Crystal; Space group; System; measured; Functional; Remark; E_form [eV atom⁻¹]
Cu2TlSe2; I4/mmm; -; formation enthalpy = -118.6 kJ/mol (298 K, EMF of cells with a Cu+ solid electrolyte); DFT (PBE); doubtful: it includes the strain energy of another functional's geometry; -0.17
Sc6InGaN8; Immm; -; -; PET-OMat-S (machine-learned potential); -; -1.41
BiSbTeSe2; -; two-dimensional structure; -; DFT (PBE); -; -0.25
TiTaSi4; #38; -; -; PET-MAD-S 1.6 (machine-learned potential); -; -0.45
ordered Sc0.625In0.375N; #35; -; -; DFT (PBE); doubtful: it includes the strain energy of another functional's geometry; -1.08
In2CS; #156; -; -; rVV10; doubtful: it includes the strain energy of another functional's geometry; 0.22
NaLiCO3; C2/m; -; -; DFT (PBE); doubtful: it includes the strain energy of another functional's geometry; -1.73
ScNbS2Se2; #12; two-dimensional structure, 1 layer; -; DFT-LDA; doubtful: it includes the strain energy of another functional's geometry; -1.20
NbZr2TiSi4; #6; -; -; DFT (PBE); -; -0.79
HfCoSi; F-43m; -; -; PET-OMat-S (machine-learned potential); -; -0.58
Zr2TeSe3; -; sheet; -; RPBE; doubtful: it includes the strain energy of another functional's geometry; -1.19
NiSbSe; P213; -; -; MACE-MPA-0 (machine-learned potential); -; -0.30
HfSe2 (hafnium(IV) selenide); #14; -; -; DFT (PBE); doubtful: it includes the strain energy of another functional's geometry; -1.20
Au2P3TeI2; Pm; -; -; PET-OMat-S (machine-learned potential); -; 0.04
orthorhombic TiNiSi; Pnma; -; -; RPBE; doubtful: it includes the strain energy of another functional's geometry; -0.81
Al4PSbAs2; #82; -; -; DFT (PBEsol); -; -0.36
TaNb2Si6; #21; -; -; DFT (PBE); -; -0.53
Si2CGe; #31; -; -; DFT (PBEsol); -; 0.16
TiGeCSi; #156; -; -; DFT (PBEsol); -; -0.01
SrAl4; #139; -; -; MACE-MPA-0 (machine-learned potential); -; -0.23
Pt2GeCO2; #7; -; -; DFT (PBEsol); -; -0.41
VPd3Ni2SiGe2; Pm; -; -; SevenNet-l3i5 (machine-learned potential); -; -0.44
CuSnO2; P4mm; -; -; MACE-MPA-0 (machine-learned potential); doubtful: it includes the strain energy of another functional's geometry; -0.95
Cd2Ag2AsPO8; Amm2; -; -; MACE-MPA-0 (machine-learned potential); -; -1.40